Relaxed structures from a DFT study of interstitial As in Sb2S3 (Pnma)

They can include metastable forms and reference structures, such as a clean host or a free molecule. Learned potentials proposed many of the starting structures, and made any amorphous part.

A periodic cell (AsS36Sb24, atomic moments summing to 0.6 μB), relaxed in r2SCAN+rVV10 with forces of up to 0.14 eV/Å left:
61
Lattice="0 0 -11.2231 0 -11.4668 0 -11.522 0 0" pbc="T T T"
Sb -9.569 -6.698 -10.568
Sb -5.744 -6.996 -10.512
Sb -1.896 -7.013 -10.529
S -9.601 -1.458 -10.099
S -5.758 -1.453 -10.119
S -1.929 -1.48 -10.124
S -9.609 -9.162 -9.999
S -5.795 -9.301 -9.638
S -1.875 -9.303 -9.621
Sb -7.674 -2.583 -8.889
Sb -3.846 -2.584 -8.854
Sb -0.022 -2.617 -8.86
S -7.732 -6.363 -8.823
S -11.44 -6.335 -8.814
S -3.84 -6.307 -8.81
As -9.457 -10.118 -8.01
S -0.067 -0.653 -7.285
S -7.58 -0.631 -7.256
S -3.822 -0.586 -7.314
Sb -11.439 -8.295 -7.062
Sb -7.662 -8.326 -7.051
Sb -3.79 -8.209 -7.049
S -9.574 -3.492 -6.539
S -5.699 -3.507 -6.499
S -1.913 -3.512 -6.544
S -9.562 -7.094 -5.913
S -1.891 -7.041 -5.917
S -5.383 -6.968 -5.669
Sb -1.93 -1.255 -5.565
Sb -9.58 -1.265 -5.499
Sb -5.644 -1.24 -5.491
Sb -11.51 -4.593 -4.773
Sb -7.65 -4.585 -4.781
Sb -3.843 -4.647 -4.779
S -3.83 -10.02 -4.68
S -7.667 -9.932 -4.691
S -0.012 -9.943 -4.721
S -11.493 -2.319 -3.802
S -7.67 -2.31 -3.804
S -3.833 -2.315 -3.72
Sb -1.925 -8.896 -3.383
Sb -5.701 -8.833 -3.416
Sb -9.589 -8.895 -3.299
S -1.857 -5.255 -3.005
S -9.567 -5.201 -3.03
S -5.755 -5.201 -3.006
S -9.601 -11.038 -2.01
S -5.71 -10.986 -1.969
S -1.953 -11.001 -1.965
Sb -9.559 -3.167 -1.513
Sb -5.687 -3.152 -1.533
Sb -1.899 -3.216 -1.532
S -7.667 -8.087 -1.23
S -0.022 -8.11 -1.199
S -3.826 -8.068 -1.08
Sb -7.594 -10.387 -0.303
Sb -0.08 -10.417 -0.266
S -11.458 -4.28 -0.252
S -7.639 -4.261 -0.254
S -3.805 -4.306 -0.268
Sb -3.861 -10.332 -0.087

A periodic cell (AsS36Sb24, charge -1), relaxed in r2SCAN+rVV10 with forces of up to 0.12 eV/Å left:
61
Lattice="0 0 -11.2231 0 -11.4668 0 -11.522 0 0" pbc="T T T"
As -6.755 -1.498 -10.916
Sb -9.512 -6.912 -10.567
Sb -5.708 -6.811 -10.627
Sb -1.844 -6.84 -10.486
S -9.843 -1.54 -10.071
S -1.873 -1.406 -10.11
S -5.699 -9.066 -9.631
S -5.185 -0.649 -9.617
S -9.606 -9.147 -9.493
S -1.886 -9.13 -9.533
Sb -7.977 -2.77 -8.997
S -7.636 -6.274 -8.781
S -3.795 -6.216 -8.766
Sb -0.14 -2.648 -8.838
Sb -3.735 -2.473 -8.837
S -11.506 -6.222 -8.73
S -7.757 -0.752 -7.373
Sb -11.475 -8.279 -7.29
Sb -7.639 -8.309 -7.298
Sb -3.789 -8.266 -7.301
S -0.069 -0.661 -7.245
S -3.694 -0.603 -7.112
S -5.766 -3.57 -6.561
S -9.699 -3.594 -6.49
S -1.938 -3.516 -6.422
S -9.532 -7.212 -5.998
S -5.72 -7.21 -6.01
S -1.89 -7.2 -5.97
Sb -9.621 -1.29 -5.611
Sb -5.83 -1.322 -5.582
Sb -1.909 -1.262 -5.398
Sb -7.665 -4.711 -4.816
Sb -3.874 -4.673 -4.796
Sb -0.024 -4.669 -4.811
S -11.506 -10.038 -4.64
S -7.678 -10.044 -4.624
S -3.84 -10.008 -4.582
S -7.7 -2.421 -3.824
S -3.912 -2.403 -3.764
S -11.499 -2.449 -3.711
Sb -9.584 -8.962 -3.364
Sb -1.895 -8.922 -3.381
Sb -5.772 -8.841 -3.397
S -5.793 -5.451 -3.124
S -9.606 -5.328 -3.075
S -1.99 -5.271 -2.996
S -1.854 -10.948 -1.861
S -9.572 -11.003 -1.83
S -5.759 -10.871 -1.83
Sb -9.645 -3.3 -1.61
Sb -5.806 -3.274 -1.638
Sb -1.945 -3.214 -1.578
S -3.815 -7.854 -1.17
S -11.489 -8.014 -1.061
S -7.678 -7.846 -1.148
S -7.767 -4.448 -0.329
S -0.045 -4.34 -0.29
S -3.903 -4.149 -0.183
Sb -0.009 -10.276 -0.095
Sb -7.681 -10.239 -0.146
Sb -3.835 -10.125 -0.132

A periodic cell (AsS36Sb24, charge -1), relaxed in r2SCAN+rVV10 with forces of up to 0.34 eV/Å left:
61
Lattice="0 0 -11.2231 0 -11.4668 0 -11.522 0 0" pbc="T T T"
Sb -9.525 -6.971 -10.618
Sb -1.864 -6.959 -10.551
Sb -5.741 -6.911 -10.538
S -9.592 -1.417 -10.14
S -5.74 -1.429 -10.121
S -1.899 -1.42 -10.08
S -9.538 -9.216 -9.62
S -5.728 -9.193 -9.58
S -1.915 -9.226 -9.588
S -11.435 -6.349 -8.868
S -3.91 -6.23 -8.853
S -7.644 -6.29 -8.847
Sb -11.493 -2.516 -8.827
Sb -7.665 -2.509 -8.836
Sb -3.828 -2.513 -8.809
S -11.468 -0.467 -7.361
S -7.654 -0.473 -7.379
S -3.819 -0.467 -7.349
Sb -7.636 -8.288 -7.237
Sb -11.335 -8.348 -7.098
Sb -3.716 -8.093 -7.081
As -1.502 -6.475 -6.596
S -9.558 -3.371 -6.58
S -5.748 -3.369 -6.602
S -1.85 -3.297 -6.54
S -5.874 -7.161 -5.981
S -9.46 -7.116 -6.002
Sb -9.543 -1.087 -5.596
Sb -5.706 -1.108 -5.588
Sb -1.861 -1.032 -5.556
S -2.912 -7.18 -4.879
Sb -7.646 -4.489 -4.821
Sb -11.5 -4.404 -4.803
S -0.009 -9.88 -4.672
Sb -3.808 -4.422 -4.718
S -7.708 -10.037 -4.625
S -3.862 -10.213 -4.475
S -7.646 -2.224 -3.84
S -11.483 -2.093 -3.811
S -3.813 -2.111 -3.786
Sb -5.761 -8.995 -3.336
Sb -9.577 -8.915 -3.301
Sb -1.981 -9.075 -3.138
S -9.546 -5.14 -3.062
S -5.705 -5.136 -3.057
S -1.859 -5.026 -3.034
S -9.619 -10.974 -1.853
S -5.779 -10.996 -1.812
S -1.861 -11.171 -1.708
Sb -9.527 -3.129 -1.526
Sb -5.7 -3.102 -1.52
Sb -1.85 -3.029 -1.474
S -11.517 -8.09 -1.07
S -7.675 -8.106 -1.137
S -3.822 -8.115 -1.133
S -11.453 -4.223 -0.291
S -7.605 -4.246 -0.287
S -3.771 -4.206 -0.289
Sb -7.685 -10.341 -0.063
Sb -11.52 -10.364 -0.023
Sb -3.842 -10.336 -0.015

A periodic cell (AsS36Sb24, charge -3), relaxed in r2SCAN+rVV10:
61
Lattice="0 0 -11.2231 0 -11.4668 0 -11.522 0 0" pbc="T T T"
Sb -5.743 -7.008 -10.477
Sb -1.98 -6.923 -10.464
Sb -9.582 -6.753 -10.438
S -9.664 -1.413 -10.215
S -5.72 -1.446 -10.112
S -2.011 -1.375 -10.139
S -5.798 -9.26 -9.452
S -1.876 -9.183 -9.424
S -9.625 -9.11 -9.301
Sb -7.779 -2.623 -8.871
Sb 0.001 -2.584 -8.869
S -7.665 -6.28 -8.662
S -3.874 -6.345 -8.676
S -0.024 -6.214 -8.663
Sb -3.864 -2.708 -8.724
S -7.678 -0.467 -7.53
S -3.881 -0.531 -7.462
S -0.079 -0.442 -7.5
Sb -7.819 -8.423 -7.363
Sb -11.49 -8.327 -7.347
Sb -3.757 -8.455 -7.139
S -9.667 -3.284 -6.926
S -5.825 -3.421 -6.837
S -1.911 -3.374 -6.815
S -9.596 -7.277 -5.961
S -5.719 -7.217 -5.995
S -1.938 -7.229 -5.935
Sb -5.876 -1.229 -5.702
Sb -9.667 -1.123 -5.71
Sb -2.015 -1.099 -5.715
Sb -7.89 -4.657 -4.878
Sb -3.625 -4.674 -4.901
Sb -0.015 -4.519 -4.876
S -3.655 -10.129 -4.776
S -0.015 -10.058 -4.572
S -7.746 -9.991 -4.59
S -3.913 -2.336 -4.077
S -11.477 -2.189 -4.075
S -7.732 -2.316 -4.046
Sb -5.981 -8.239 -3.709
Sb -1.981 -8.898 -3.526
Sb -9.618 -8.924 -3.388
S -9.765 -5.183 -3.194
S -1.774 -5.04 -3.237
S -4.656 -5.827 -2.894
As -6.885 -5.864 -2.739
S -9.614 -10.957 -1.811
S -1.941 -10.911 -1.786
S -5.76 -11.033 -1.703
Sb -9.655 -3.172 -1.192
Sb -5.204 -2.311 -1.207
Sb -2.283 -2.658 -1.095
S -11.518 -7.983 -0.986
S -7.717 -8.16 -0.885
S -3.84 -8.111 -0.879
S -11.516 -4.358 -0.18
Sb -0.045 -10.259 -0.103
S -3.779 -4.321 -0.087
Sb -7.675 -10.449 -0.036
Sb -3.893 -10.411 -0.008
S -7.907 -4.37 -0.048

A periodic cell (AsS36Sb24, charge -1), relaxed in r2SCAN+rVV10 with forces of up to 0.13 eV/Å left:
61
Lattice="0 0 -11.2231 0 -11.4668 0 -11.522 0 0" pbc="T T T"
Sb -7.742 -10.419 -11.093
Sb -3.946 -10.318 -11.14
As -6.669 -4.263 -10.804
Sb -1.919 -6.959 -10.406
Sb -9.605 -7.108 -10.348
Sb -5.765 -6.999 -10.34
S -9.528 -1.62 -10.308
S -1.864 -1.427 -10.21
S -5.668 -1.315 -10.166
S -1.957 -9.218 -9.43
S -9.635 -9.377 -9.308
S -5.764 -9.392 -9.337
Sb -11.488 -2.554 -8.921
Sb -7.622 -2.499 -8.859
Sb -3.789 -2.465 -8.893
S -7.683 -6.359 -8.653
S -3.875 -6.24 -8.663
S -0.071 -6.293 -8.63
S -11.445 -0.496 -7.503
S -3.82 -0.439 -7.425
S -7.637 -0.316 -7.372
Sb -7.675 -8.391 -7.088
Sb -3.86 -8.271 -7.113
Sb -0.028 -8.315 -7.112
S -1.932 -3.321 -6.778
S -9.522 -3.361 -6.734
S -5.728 -3.349 -6.676
S -9.606 -7.23 -5.907
S -5.765 -7.188 -5.859
S -1.94 -7.199 -5.845
Sb -9.558 -1.091 -5.699
Sb -5.767 -1.058 -5.686
Sb -1.885 -1.095 -5.686
Sb -11.509 -4.506 -5.099
Sb -3.796 -4.472 -4.897
Sb -7.59 -4.449 -4.913
S -7.719 -10.018 -4.48
S -3.912 -10.021 -4.49
S -0.035 -10.039 -4.516
S -11.489 -2.252 -4.076
S -3.733 -2.175 -4.003
S -7.662 -2.196 -3.942
S -9.727 -5.166 -3.381
S -1.838 -5.104 -3.254
Sb -9.655 -8.971 -3.187
Sb -1.967 -8.955 -3.202
Sb -5.801 -8.921 -3.189
S -5.676 -5.022 -3.128
S -1.943 -11.01 -1.758
S -9.649 -11.019 -1.724
S -5.813 -10.959 -1.709
Sb -9.694 -3.298 -1.653
Sb -1.767 -3.116 -1.663
Sb -5.46 -3.006 -1.519
S -3.843 -8.082 -0.992
S -0.035 -8.103 -0.956
S -7.752 -8.168 -0.863
S -8.25 -5.121 -0.859
S -0.039 -4.365 -0.387
S -3.591 -4.224 -0.433
Sb -0.094 -10.394 -0.005

A periodic cell (AsS36Sb24, charge +1), relaxed in r2SCAN+rVV10 with forces of up to 0.11 eV/Å left:
61
Lattice="0 0 -11.2231 0 -11.4668 0 -11.522 0 0" pbc="T T T"
Sb -0.084 -10.336 -11.188
S -8.412 -4.417 -11.026
As -6.221 -4.084 -10.826
Sb -1.959 -6.976 -10.454
Sb -9.661 -7.06 -10.396
Sb -5.821 -7.067 -10.359
S -5.813 -1.765 -10.226
S -1.922 -1.461 -10.233
S -9.62 -1.339 -10.154
S -1.967 -9.229 -9.455
S -9.679 -9.333 -9.417
S -5.809 -9.3 -9.357
Sb -11.515 -2.532 -9.019
Sb -3.757 -2.63 -8.843
S -7.75 -6.372 -8.656
S -3.896 -6.305 -8.706
S -0.055 -6.276 -8.687
Sb -7.881 -2.498 -8.621
S -11.493 -0.509 -7.459
S -3.822 -0.531 -7.508
S -7.627 -0.398 -7.375
Sb -7.708 -8.365 -7.106
Sb -3.864 -8.313 -7.133
Sb -0.03 -8.277 -7.141
S -5.72 -3.399 -6.707
S -1.847 -3.423 -6.717
S -9.557 -3.345 -6.677
S -9.625 -7.208 -5.873
S -5.786 -7.217 -5.9
S -1.948 -7.182 -5.88
Sb -1.844 -1.114 -5.772
Sb -5.698 -1.135 -5.661
Sb -9.581 -1.091 -5.615
Sb -3.682 -4.55 -5.017
Sb -11.414 -4.565 -4.866
Sb -7.592 -4.529 -4.914
S -3.907 -10.059 -4.569
S -7.751 -10.05 -4.516
S -0.07 -10.051 -4.524
S -3.728 -2.274 -4.047
S -11.435 -2.241 -3.994
S -7.616 -2.241 -3.962
Sb -5.812 -8.981 -3.258
Sb -1.992 -8.958 -3.267
Sb -9.668 -8.944 -3.245
S -5.694 -5.196 -3.208
S -1.795 -5.094 -3.212
S -9.511 -5.139 -3.122
Sb -5.414 -3.109 -1.911
S -5.806 -11.015 -1.769
S -2.014 -10.993 -1.769
S -9.662 -10.991 -1.748
Sb -1.743 -3.007 -1.671
Sb -9.587 -3.111 -1.587
S -7.734 -8.1 -0.972
S -3.91 -8.099 -0.953
S -0.074 -8.092 -1.008
S -3.568 -4.236 -0.582
S -11.497 -4.214 -0.405
Sb -7.782 -10.37 -0.007
Sb -3.894 -10.378 -0.017

A periodic cell (AsS36Sb24, charge +1), relaxed in r2SCAN+rVV10 with forces of up to 0.12 eV/Å left:
61
Lattice="0 0 -11.2231 0 -11.4668 0 -11.522 0 0" pbc="T T T"
Sb -7.699 -10.425 -11.222
Sb -0.053 -10.408 -11.188
Sb -9.627 -6.996 -10.547
Sb -5.721 -6.907 -10.524
Sb -1.926 -6.938 -10.521
S -5.757 -1.422 -10.15
S -1.907 -1.435 -10.203
S -9.619 -1.586 -10.065
S -9.616 -9.236 -9.487
S -5.791 -9.163 -9.513
S -1.901 -9.179 -9.46
Sb -3.822 -2.491 -8.925
S -7.66 -6.265 -8.833
S -3.855 -6.263 -8.799
Sb -0.097 -2.631 -8.777
S -11.506 -6.295 -8.745
Sb -7.575 -2.608 -8.741
Sb -7.573 -8.281 -7.358
S -7.675 -0.489 -7.408
S -3.789 -0.481 -7.409
S -0.006 -0.523 -7.421
Sb -0.118 -8.353 -7.301
Sb -3.849 -8.298 -7.226
S -9.586 -3.344 -6.671
S -1.929 -3.394 -6.618
S -5.701 -3.331 -6.64
S -9.556 -6.969 -6.19
S -5.729 -7.171 -5.998
S -1.945 -7.18 -5.997
Sb -9.58 -1.095 -5.613
Sb -5.724 -1.062 -5.617
Sb -1.89 -1.112 -5.622
Sb -0.035 -4.493 -4.942
Sb -7.603 -4.317 -4.882
Sb -3.819 -4.518 -4.775
S -0.09 -9.996 -4.666
S -7.76 -9.971 -4.564
S -3.9 -10.019 -4.609
As -8.618 -7.003 -4.123
S -11.475 -2.26 -3.918
S -3.834 -2.224 -3.868
S -7.648 -2.054 -3.872
Sb -1.967 -8.931 -3.376
Sb -5.824 -8.903 -3.346
S -9.592 -5.116 -3.232
S -1.881 -5.173 -3.124
S -5.761 -5.099 -3.096
Sb -9.736 -9.226 -3.017
S -5.766 -10.959 -1.812
S -1.933 -10.978 -1.826
S -9.599 -11.425 -1.578
Sb -1.853 -3.153 -1.55
Sb -5.717 -3.1 -1.531
S -7.787 -8.188 -1.095
Sb -9.558 -2.9 -1.099
S -0.005 -8.144 -1.033
S -3.819 -8.048 -1.033
S -11.496 -4.315 -0.269
S -7.596 -4.26 -0.261
S -3.783 -4.255 -0.339
Sb -3.859 -10.347 -0.129

A periodic cell (AsS36Sb24, charge -2, atomic moments summing to 0.5 μB), relaxed in r2SCAN+rVV10 with forces of up to 0.10 eV/Å left:
61
Lattice="0 0 -11.2231 0 -11.4668 0 -11.522 0 0" pbc="T T T"
Sb -7.742 -10.437 -11.129
Sb -3.928 -10.322 -11.132
As -6.591 -4.324 -10.7
Sb -5.795 -7.041 -10.362
Sb -1.925 -6.914 -10.434
Sb -9.622 -7.173 -10.299
S -9.547 -1.578 -10.331
S -1.837 -1.419 -10.279
S -5.665 -1.317 -10.173
S -1.956 -9.208 -9.441
S -9.631 -9.465 -9.284
S -5.771 -9.432 -9.328
Sb -11.489 -2.607 -9.032
Sb -3.765 -2.502 -8.937
Sb -7.588 -2.522 -8.847
S -3.889 -6.251 -8.688
S -7.705 -6.428 -8.638
S -0.063 -6.282 -8.629
S -11.488 -0.544 -7.544
S -3.74 -0.459 -7.483
S -7.656 -0.301 -7.41
Sb -3.852 -8.289 -7.155
Sb -7.684 -8.463 -7.084
Sb -0.037 -8.316 -7.104
S -9.541 -3.381 -6.754
S -5.705 -3.318 -6.82
S -1.911 -3.387 -6.725
S -9.603 -7.249 -5.896
S -5.767 -7.234 -5.882
S -1.949 -7.187 -5.866
Sb -9.556 -1.099 -5.755
Sb -5.741 -1.057 -5.75
Sb -1.86 -1.121 -5.725
Sb -11.442 -4.479 -5.022
Sb -7.596 -4.458 -4.892
Sb -3.775 -4.47 -4.869
S -7.728 -10.039 -4.478
S -3.907 -10.039 -4.502
S -0.043 -10.023 -4.516
S -7.617 -2.143 -4.062
S -11.461 -2.231 -4.025
S -3.802 -2.17 -4.034
S -9.578 -5.074 -3.306
Sb -9.659 -8.952 -3.196
Sb -5.798 -8.934 -3.222
Sb -1.975 -8.942 -3.194
S -1.859 -5.096 -3.229
S -5.749 -5.023 -3.086
S -1.955 -11.005 -1.768
S -9.654 -11.011 -1.737
S -5.798 -10.959 -1.717
Sb -9.508 -3.087 -1.595
Sb -1.8 -3.093 -1.61
Sb -5.63 -2.979 -1.49
S -3.838 -8.071 -0.991
S -0.051 -8.1 -0.996
S -7.755 -8.167 -0.879
S -8.455 -5.005 -0.424
S -0.035 -4.297 -0.406
S -3.622 -4.216 -0.403
Sb -0.107 -10.384 -0.004

A periodic cell (AsS36Sb24, charge +3), relaxed in r2SCAN+rVV10 with forces of up to 0.13 eV/Å left:
61
Lattice="0 0 -11.2231 0 -11.4668 0 -11.522 0 0" pbc="T T T"
Sb -3.826 -10.243 -11.22
Sb -9.557 -6.695 -10.605
Sb -5.71 -6.888 -10.531
Sb -1.905 -6.885 -10.537
S -5.793 -1.552 -10.04
S -1.97 -1.564 -10.046
S -9.657 -1.398 -10.015
S -9.583 -8.913 -9.614
S -5.759 -9.132 -9.502
S -1.894 -9.132 -9.511
S -11.497 -6.151 -8.791
S -3.821 -6.218 -8.763
S -7.665 -6.147 -8.785
Sb -0.147 -2.794 -8.769
Sb -3.88 -2.693 -8.796
Sb -7.603 -2.771 -8.729
As -9.659 -11.3 -8.381
Sb -3.816 -8.233 -7.265
S -0.008 -0.674 -7.34
S -7.752 -0.645 -7.329
S -3.87 -0.587 -7.316
Sb -11.472 -8.145 -7.247
Sb -7.663 -8.15 -7.248
S -5.865 -3.419 -6.63
S -1.871 -3.422 -6.615
S -9.621 -3.498 -6.438
S -1.89 -7.14 -5.952
S -9.571 -7.077 -5.918
S -5.729 -7.134 -5.948
Sb -5.659 -1.201 -5.506
Sb -2.095 -1.204 -5.495
Sb -9.625 -1.347 -5.182
Sb -7.697 -4.636 -4.8
Sb -0.026 -4.637 -4.802
S -7.691 -10.016 -4.65
S -3.855 -10.076 -4.625
S -0.008 -10.021 -4.641
Sb -3.856 -4.69 -4.624
S -3.877 -2.243 -3.904
S -7.686 -2.327 -3.772
S -0.033 -2.341 -3.761
Sb -9.602 -8.921 -3.387
Sb -5.776 -8.94 -3.377
Sb -1.922 -8.938 -3.389
S -9.613 -5.223 -3.039
S -5.741 -5.115 -2.983
S -1.973 -5.121 -2.983
S -9.591 -10.942 -1.846
S -5.76 -10.936 -1.796
S -1.908 -10.932 -1.791
Sb -9.59 -3.149 -1.667
Sb -5.729 -3.057 -1.314
Sb -1.962 -3.049 -1.329
S -7.657 -7.951 -1.115
S -11.52 -7.946 -1.118
S -3.832 -8.009 -1.029
S -11.506 -4.162 -0.264
S -7.689 -4.196 -0.268
Sb -0.001 -10.207 -0.156
S -3.838 -4.304 -0.19
Sb -7.656 -10.21 -0.146

A periodic cell (AsS36Sb24, charge +3), relaxed in r2SCAN+rVV10:
61
Lattice="0 0 -11.2231 0 -11.4668 0 -11.522 0 0" pbc="T T T"
Sb -0.04 -10.54 -11.173
Sb -7.693 -10.325 -11.215
Sb -3.896 -10.324 -11.21
Sb -5.771 -6.974 -10.547
Sb -9.603 -7.015 -10.396
Sb -1.94 -7.002 -10.4
S -5.793 -1.425 -10.288
S -9.616 -1.536 -10.199
S -1.955 -1.495 -10.184
S -5.776 -9.202 -9.499
S -9.626 -9.273 -9.437
S -1.931 -9.263 -9.444
Sb -7.661 -2.686 -9.147
Sb -3.897 -2.661 -9.149
S -7.717 -6.278 -8.758
S -3.827 -6.277 -8.759
Sb -0.034 -2.557 -8.797
S -0.014 -6.263 -8.699
S -7.645 -0.625 -7.484
S -3.894 -0.615 -7.49
S -0.006 -0.488 -7.428
Sb -11.52 -8.269 -7.136
Sb -7.691 -8.258 -7.143
Sb -3.828 -8.258 -7.147
S -9.602 -3.401 -6.694
S -1.93 -3.402 -6.686
S -5.734 -3.516 -6.557
S -9.595 -7.166 -5.881
S -1.916 -7.173 -5.877
S -5.752 -7.114 -5.918
Sb -5.771 -1.047 -5.84
Sb -9.591 -1.101 -5.672
Sb -1.925 -1.09 -5.68
Sb -11.514 -4.394 -5.217
Sb -7.536 -4.52 -4.965
Sb -3.964 -4.521 -4.95
S -7.701 -10.061 -4.595
S -3.886 -10.066 -4.593
S -0.032 -10.105 -4.599
S -0.007 -2.215 -4.011
S -7.734 -2.299 -3.88
S -3.761 -2.306 -3.833
Sb -9.638 -9.047 -3.276
Sb -5.789 -8.98 -3.271
Sb -1.945 -9.047 -3.282
S -5.757 -5.151 -3.153
S -9.66 -5.053 -3.108
S -1.819 -5.095 -3.082
As -11.486 -5.781 -1.891
S -9.603 -11.066 -1.76
S -1.964 -11.07 -1.759
S -5.785 -10.992 -1.768
Sb -2.039 -2.886 -1.757
Sb -5.746 -3.045 -1.66
Sb -9.44 -2.882 -1.703
S -0.016 -8.345 -0.962
S -7.711 -8.076 -1.02
S -3.85 -8.078 -1.021
S -7.656 -4.177 -0.421
S -3.821 -4.159 -0.433
S -11.452 -4.098 -0.399

A periodic cell (AsS36Sb24, charge +1), relaxed in r2SCAN+rVV10:
61
Lattice="0 0 -11.2231 0 -11.4668 0 -11.522 0 0" pbc="T T T"
As -7.202 -1.675 -10.903
S -5.01 -1.347 -10.698
Sb -1.827 -6.884 -10.522
Sb -9.537 -6.834 -10.457
Sb -5.653 -6.846 -10.471
S -1.924 -1.542 -10.092
S -9.849 -1.503 -9.916
S -9.514 -9.118 -9.528
S -5.693 -9.116 -9.509
S -1.828 -9.129 -9.478
Sb -3.831 -2.657 -8.922
Sb -0.15 -2.734 -8.821
S -11.41 -6.223 -8.71
S -7.62 -6.204 -8.704
S -3.763 -6.23 -8.733
Sb -8.012 -2.642 -8.585
S -3.908 -0.623 -7.38
S -0.105 -0.657 -7.277
S -7.721 -0.557 -7.284
Sb -11.432 -8.258 -7.215
Sb -3.754 -8.278 -7.235
Sb -7.608 -8.245 -7.23
S -5.801 -3.515 -6.537
S -1.984 -3.518 -6.501
S -9.692 -3.482 -6.443
S -5.67 -7.175 -5.965
S -1.832 -7.167 -5.956
S -9.515 -7.166 -5.912
Sb -5.824 -1.229 -5.584
Sb -2.014 -1.191 -5.638
Sb -9.735 -1.211 -5.462
Sb -3.844 -4.662 -4.876
Sb -7.724 -4.619 -4.838
Sb -0.056 -4.646 -4.735
S -11.478 -10.043 -4.598
S -7.637 -10.01 -4.581
S -3.798 -10.016 -4.612
S -7.697 -2.354 -3.794
S -3.86 -2.412 -3.809
S -0.051 -2.339 -3.776
Sb -5.718 -8.861 -3.375
Sb -9.561 -8.911 -3.345
Sb -1.874 -8.947 -3.34
S -5.793 -5.362 -3.122
S -1.926 -5.252 -3.038
S -9.593 -5.227 -2.99
Sb -5.532 -3.261 -1.88
S -9.529 -10.92 -1.776
S -5.672 -10.852 -1.826
S -1.849 -10.948 -1.793
Sb -9.659 -3.135 -1.648
Sb -1.903 -3.231 -1.484
S -7.61 -7.921 -1.124
S -3.749 -7.888 -1.051
S -11.454 -7.986 -1.023
S -3.798 -4.419 -0.34
S -11.493 -4.299 -0.264
S -7.604 -3.996 -0.262
Sb -7.607 -10.154 -0.128
Sb -3.759 -10.169 -0.086
Sb -11.467 -10.239 -0.025

A periodic cell (AsS36Sb24, atomic moments summing to 0.6 μB), relaxed in r2SCAN+rVV10 with forces of up to 0.15 eV/Å left:
61
Lattice="0 0 -11.2231 0 -11.4668 0 -11.522 0 0" pbc="T T T"
Sb -3.875 -10.452 -11.17
Sb -7.71 -10.325 -11.219
S -4.688 -4.292 -10.918
Sb -1.966 -7.081 -10.376
Sb -9.627 -6.952 -10.437
Sb -5.804 -7.041 -10.367
S -1.927 -1.609 -10.279
S -9.608 -1.413 -10.234
S -5.789 -1.333 -10.178
S -9.612 -9.213 -9.462
S -1.938 -9.368 -9.369
S -5.804 -9.338 -9.409
Sb -11.494 -2.56 -8.955
Sb -7.687 -2.475 -8.927
Sb -3.887 -2.459 -8.818
S -3.876 -6.35 -8.667
S -7.688 -6.253 -8.681
S -0.007 -6.275 -8.696
S -11.493 -0.503 -7.494
S -7.624 -0.455 -7.459
S -3.806 -0.391 -7.407
Sb -3.841 -8.353 -7.106
Sb -11.499 -8.291 -7.142
Sb -7.668 -8.27 -7.13
S -5.709 -3.356 -6.664
S -1.903 -3.355 -6.732
S -9.447 -3.339 -6.74
S -9.585 -7.16 -5.893
S -5.747 -7.18 -5.877
S -1.913 -7.205 -5.92
Sb -9.576 -1.074 -5.731
Sb -1.871 -1.096 -5.669
Sb -5.71 -1.093 -5.648
Sb -11.33 -4.479 -5.079
Sb -3.727 -4.443 -4.963
Sb -7.554 -4.477 -4.843
S -0.039 -10.025 -4.559
S -7.705 -9.999 -4.527
S -3.879 -10.029 -4.521
S -11.432 -2.205 -4.105
S -3.761 -2.189 -3.963
S -7.629 -2.193 -3.921
S -1.679 -5.087 -3.368
Sb -1.948 -8.961 -3.245
Sb -9.636 -8.933 -3.245
Sb -5.795 -8.923 -3.231
S -9.559 -5.092 -3.229
S -5.644 -5.074 -3.096
S -9.644 -10.977 -1.784
S -5.781 -10.977 -1.759
S -1.928 -11.003 -1.761
Sb -9.622 -3.082 -1.642
Sb -1.7 -3.14 -1.619
Sb -5.9 -3.061 -1.496
As -3.183 -5.215 -1.089
S -7.723 -8.074 -1.025
S -0.043 -8.069 -0.952
S -3.824 -8.184 -0.899
S -11.376 -4.318 -0.393
S -7.809 -4.217 -0.414
Sb -0.019 -10.366 -0.002

A periodic cell (AsS36Sb24, atomic moments summing to 0.6 μB), relaxed in r2SCAN+rVV10 with forces of up to 0.16 eV/Å left:
61
Lattice="0 0 -11.2231 0 -11.4668 0 -11.522 0 0" pbc="T T T"
Sb -11.476 -10.236 -11.202
Sb -3.777 -10.206 -11.192
Sb -7.672 -10.259 -11.117
Sb -5.707 -6.829 -10.468
Sb -1.854 -6.819 -10.471
Sb -9.543 -6.826 -10.4
S -9.696 -1.467 -10.263
S -1.987 -1.464 -10.255
S -5.835 -1.497 -10.234
S -9.574 -9.073 -9.362
S -5.674 -9.093 -9.418
S -1.896 -9.072 -9.409
Sb -3.903 -2.654 -9.054
Sb -7.768 -2.594 -9.02
Sb -0.075 -2.587 -9.028
S -11.456 -6.167 -8.686
S -3.816 -6.083 -8.749
S -7.59 -6.222 -8.633
S -3.892 -0.662 -7.474
S -7.773 -0.568 -7.5
S -0.068 -0.579 -7.435
Sb -3.745 -8.163 -7.322
Sb -7.61 -8.281 -7.184
Sb -11.413 -8.212 -7.215
S -5.807 -3.682 -6.782
S -1.948 -3.639 -6.754
S -9.637 -3.503 -6.678
S -1.809 -7.06 -6.002
S -9.514 -7.15 -5.905
S -5.651 -7.333 -5.83
Sb -5.823 -1.386 -5.805
Sb -1.965 -1.349 -5.767
Sb -9.636 -1.234 -5.728
As -2.749 -10.017 -5.337
Sb -3.907 -4.691 -4.991
Sb -7.761 -4.64 -4.921
Sb -0.071 -4.61 -4.947
S -11.31 -9.964 -4.506
S -7.735 -10.022 -4.473
S -4.486 -10.766 -4.25
S -3.92 -2.421 -4.017
S -7.731 -2.376 -3.919
S -0.043 -2.333 -3.946
Sb -1.644 -8.784 -3.308
Sb -5.849 -8.952 -3.222
Sb -9.51 -8.83 -3.241
S -5.797 -5.269 -3.172
S -1.954 -5.236 -3.179
S -9.648 -5.253 -3.146
S -1.845 -10.813 -1.765
S -9.565 -10.86 -1.673
Sb -9.61 -3.219 -1.689
Sb -5.779 -3.227 -1.71
Sb -1.934 -3.211 -1.697
S -5.836 -10.907 -1.579
S -3.785 -7.951 -0.966
S -7.628 -8.006 -0.923
S -11.425 -7.929 -0.87
S -7.689 -4.306 -0.393
S -3.848 -4.306 -0.41
S -0.028 -4.298 -0.391
